DFT results

At the r2SCAN+D3(BJ) level, Rb5AgSe3 (P-62m, #189) shows a CBM effective mass of 0.30 mₑ.
According to DFT-PBEsol, MgSO4 (I-4, #82) has a calculated electronic band gap of 5.67 eV.
At the DFT-r2SCAN level, TaNb2VO10 (Pm, #6) (+2.4% strain along the [010] axis, no transverse cell relaxation) shows a calculated smallest direct gap of 1.820 eV.
According to PET-OMat-S (machine-learned potential), CoCu (Pmm2, #25) ((001) in-plane biaxial strain of +0.75%) has a total energy per atom referenced to zero strain of 1.215 meV/atom and a mean biaxial stress (tension positive) of 2.271 GPa.
At the GLLB-SC level, Mg2ZnCl6 (C2/m, #12) shows a CBM effective mass of 0.71 mₑ.
At the DFT-PBE level, an ultrathin sheet of MoReS2Se2 shows an electronic density of states near the Fermi level (within about 0.2 eV) of 0.519 states/eV per atom.
At the DFT-PBEsol level, chalcopyrite CuGaSe2 (I-42d, #122) (at a pressure of 6 GPa) shows a calculated smallest direct gap of 0.456 eV. Experiment gives CuGaSe2 (chalcopyrite, I-42d) at ambient pressure a band gap of 1.72 eV.
At the DFT-PBEsol level, CaZrSi2 (Amm2) (+2% biaxial strain in the (001) plane) shows a longest Zr bond length in the first coordination shell of 2.999 Å and an ε_zz (z normal to the (001) plane) of -0.952 %.
According to GFN1-xTB (tight binding), B6N5As (Cm, #8) (at a pressure of 4 GPa) has a calculated electronic band gap of 2.26 eV.
According to Stillinger-Weber (force field), CdZn5S6 (Cm, #8) ((100) in-plane biaxial strain of +0.8%) has a total energy per atom referenced to zero strain of 0.948 meV/atom and a mean biaxial stress (tension positive) of 0.926 GPa.
According to DFT-PBEsol, HgCdSeTe (Pmm2, #25) ((010) in-plane biaxial strain of -1.5%) has an atomic volume of 31.0 A^3/atom.
At the DFT-PBE level, ordered W0.5Mo0.5O3 (Imma, #74) (remark: doubtful: it includes the strain energy of another functional's geometry) shows a formation enthalpy of -2.01 eV atom⁻¹.
According to DFT-PBEsol, AgCuAl2 (P4mm) (+3% uniaxial strain along [100], other dimensions held) has a mean nearest-neighbour (NN) spacing of 2.674 Å, a minimum distance from Ag to its nearest neighbors of 2.768 Å and a longest Ag bond length in the first coordination shell of 2.885 Å.
According to DFT-PBEsol, Ba2BeO3 (Cmce, #64) has a formation enthalpy of -2.72 eV atom⁻¹.
At the DFT-r2SCAN level, AgCd3VO6 (R-3c) shows a magnetic moment of 0.00 μB/atom.
At the DFT-PBE level, Pd2NiPtGe4 (Pm, #6) shows an electronic density of states near the Fermi level (within about 0.2 eV) of 0.314 states/eV per atom.
According to DFT-PBEsol, Ir7Pt (Cmmm, #65) ((010) in-plane biaxial strain of +2.4%) has an atomic volume of 14.6 A^3/atom.
At the rev-vdW-DF2 level, AuO2 (Fmmm, #69) ((001) in-plane biaxial strain of -3%) shows a calculated electronic band gap of 0.00 eV.
At the DFT (LDA) level, VC (P-6m2) (-2% biaxial strain in the (0001) plane) shows an atomic volume of 8.6 A^3/atom. When unstrained VC (Fm-3m) is measured, the volume is 9.14 Å³/atom (diffraction).
According to WC, PdNi3Si4 (Pm) (+1.5% biaxial strain in the (001) plane) has a calculated electronic band gap of 0.00 eV.
At the PET-OMAD-S (machine-learned potential) level, Cs6OBr4 (R-3c, #167) ((10-10) in-plane biaxial strain of -0.75%) shows a total energy per atom referenced to zero strain of 0.363 meV/atom and a mean biaxial stress (tension positive) of -0.183 GPa.
At the DFT-PBE level, ordered NbW0.75Mo0.25 (Pm, #6) ((001) in-plane biaxial strain of -4.5%) shows an electronic density of states near the Fermi level (within about 0.2 eV) of 0.572 states/eV per atom, a total energy per atom referenced to zero strain of 70.31 meV/atom and a mean biaxial stress (tension positive) of -15.85 GPa.
At the DFT-PBE level, a sheet of Ga3Se2S (+1.5% biaxial strain in its plane) shows an EA of 4.25 eV.
At the DFT-PBE level, ordered Ge0.75Sn0.25 (Cm, #8) (remark: doubtful: it includes the strain energy of another functional's geometry) shows a formation enthalpy of 0.07 eV atom⁻¹.
According to DFT (LDA), Li2Ag4S3 (P-3m1) has a frequency of the lowest Γ-point optical mode (negative values denote imaginary frequencies) of -81.11 cm⁻¹.
According to GFN1-xTB (tight binding), wurtzite InAs (P6_3mc, #186) ((11-20) in-plane biaxial strain of -0.5%) (remark: without LO-TO splitting) has a highest optical phonon frequency at Γ of 235 cm⁻¹. As measured, InAs (P63mc) has a highest zone-centre phonon of 217.2 cm⁻¹ (nanostructure, 78 K, Raman scattering).
According to DFT-PBEsol, CdMg4S3Se2 (R3m, #160) has a CBM effective mass of 0.21 mₑ.
According to DFT-PBE, RuOs (Cmmm, #65) has an atomic volume of 14.6 A^3/atom.
At the DFT-PBEsol level, SnCdSe2 (R-3m, #166) (same cell size and shape as SnZnSe2) shows an electronic density of states near the Fermi level (within about 0.2 eV) of 0.171 states/eV per atom and a Fermi-surface average of v_F of 5.741 10⁵ m/s.
At the PET-OMAD-S+D3(BJ) (machine-learned potential) level, TiO2 (P3_221, #154) (same cell size and shape as GeO2) shows a frequency of the lowest Γ-point optical mode (negative values denote imaginary frequencies) of 130.6 cm⁻¹.
According to MACE-MPA-0+D3(BJ) (machine-learned potential), Si3P4 (P6_3/m, #176) (at a pressure of 1.5 GPa) has an atomic volume of 20.1 A^3/atom.
At the MACE-MPA-0 (machine-learned potential) level, Ga3Al3N5P (Cm, #8) ((001) in-plane biaxial strain of -1.5%) shows an atomic volume of 12.4 A^3/atom.